At the r²SCAN level, GaB2P2Sb (No. 156) shows a heat of formation of 0.0 eV/atom.

At the HSE level, TaV4 (I4/m) shows a heat of formation of 0.0 eV/atom.

At the r²SCAN+D3(BJ)-ATM level, ScZrAl (No. 129) shows a heat of formation of -0.3 eV/atom.

At the MACE-MPA-0 (machine-learned potential) level, SrZrO3 (No. 194) shows a heat of formation of -3.3 eV/atom. Experimentally, SrZrO3 (Pnma) has a formation enthalpy of -1767.3 kJ/mol (298 K).

At the HSE level, HgTlInSnBr4 (No. 8) shows a heat of formation of -0.7 eV/atom.

At the DFT-LDA level, LiRuF6 (No. 148) (remark: doubtful: it includes the strain energy of another functional's geometry) shows a heat of formation of -2.3 eV/atom.

According to DFT-LDA, TiPtAl2 (No. 123) has a heat of formation of -0.7 eV/atom.

According to r²SCAN+SOC, Hf4Si2CN (No. 164) has a heat of formation of -1.0 eV/atom.

According to HSE, L12 TiNi3 has a heat of formation of -0.4 eV/atom. Measurements on TiNi3 (P63/mmc) find a formation enthalpy of -140.3 kJ/mol, or -0.3635 eV/atom.

At the HSE level, BaPtTlSn2 (No. 44) shows a heat of formation of -0.6 eV/atom.

At the GGA-PBEsol level, HgGa4Bi4Te (No. 160) shows a heat of formation of 0.0 eV/atom.

At the HSE level, SrPdAuAg (No. 119) (remark: doubtful: it includes the strain energy of another functional's geometry) shows a heat of formation of -0.4 eV/atom.

At the MS-B86bl level, ZrPt2SSe5 (No. 156) (remark: doubtful: it includes the strain energy of another functional's geometry) shows a heat of formation of -0.6 eV/atom.

According to PET-OMat-S (machine-learned potential), InAl3As3P (P3m1) has a heat of formation of -0.4 eV/atom.

According to r²SCAN, BaRhCu2 (No. 166) has a heat of formation of -0.1 eV/atom.

According to MS2, AuCdCuZn (No. 216) has a heat of formation of -0.1 eV/atom.

At the r²SCAN+D3(BJ) level, Cs2AuBr (No. 123) shows a heat of formation of -1.3 eV/atom.

At the GAM level, SiS2 (No. 43) shows a heat of formation of -0.6 eV/atom. As measured, SiS2 (Ibam) has a formation enthalpy of -0.8658 eV/atom (298 K).

According to r²SCAN+rVV10, Al2InB2As5 (No. 8) has a heat of formation of -0.2 eV/atom.

At the HSE level, LaScSe2O2 (No. 41) shows a heat of formation of -2.5 eV/atom.

According to HSE, Cd3Zn4S7 (No. 160) has a heat of formation of -0.9 eV/atom.

According to DFT-LDA, BaGaSb (No. 156) has a heat of formation of -0.7 eV/atom.

At the vdW-DF-cx level, WAg5 (No. 155) (remark: doubtful: it includes the strain energy of another functional's geometry) shows a heat of formation of 0.6 eV/atom.

At the r²SCAN level, NiGaAs (No. 129) shows a heat of formation of -0.2 eV/atom.

At the r²SCAN+SOC level, Sc3Au2Zn3 (No. 189) shows a heat of formation of -0.6 eV/atom.

According to r²SCAN, Hg5SSe4 (No. 119) has a heat of formation of -0.2 eV/atom.

According to r²SCAN+rVV10, Mo4ZnInC2 (No. 187) has a heat of formation of 0.0 eV/atom.

At the DFT-LDA level, Al5Bi3Se3 (No. 25) shows a heat of formation of -0.3 eV/atom.

According to WC, SbAlF6 (No. 148) has a heat of formation of -2.9 eV/atom.

According to PET-OMAD-S (machine-learned potential), Sn2Ge3C (Cm) has a heat of formation of 0.3 eV/atom.

According to DFT-LDA, SrO2 (No. 136) has a heat of formation of -2.2 eV/atom. In the lab, SrO2 (I4/mmm) shows a formation enthalpy of -633.6 kJ/mol (298 K, Kubaschewski thermochemical tables).

At the HSE level, TiAuAl (P-6m2) (remark: doubtful: it includes the strain energy of another functional's geometry) shows a heat of formation of -0.5 eV/atom.